Simulation summary

formula, space group, theory, remark, largest atom-resolved magnetic moment [μ_B], magnetization [T], magnitude of the spin polarization at the Fermi level [%], energy of the lowest non-ferromagnetic order relative to the ferromagnetic state [meV per magnetic atom], measured
cubic BaFeO3, Pm-3m, r2SCAN+U+rVV10, -, 3.58, 0.76, 77, 29, "saturation moment per atom 0.7 μB (cubic perovskite, powder, in a saturating field, magnetisation)"
U₄Li₃O₁₂, Im3̄, r2SCAN meta-GGA, the magnetic order is undecided, 0.67, 0.14, 100, 0.0, -